Computed values

When hexagonal MoTaTe4 [#187] (under biaxial strain of -1.2% in the (0001) plane) is calculated with rev-vdW-DF2, the lattice constant a is 3.562 Å, the lattice constant c is 14.01 Å, the density is 8.492 g/cm³, the mean distance to the nearest neighbour is 2.761 Å, the shortest distance from Ta to its first shell of neighbours is 2.785 Å and the longest distance from Ta to its first shell of neighbours is 2.785 Å.
We ran DFT (LDA) on YIr2Si2 [I4/mmm] (at 6 GPa) and found that its lattice constant a is 3.978 Å, its lattice constant c is 9.735 Å, its density is 11.41 g/cm³, its mean distance to the nearest neighbour is 2.487 Å and its change in volume is -2.789 %. When YIr2Si2 (ThCr2Si2-type (low-temperature polymorph), I4/mmm) at ambient pressure is measured, a = 4.048 Å (300 K, powder XRD).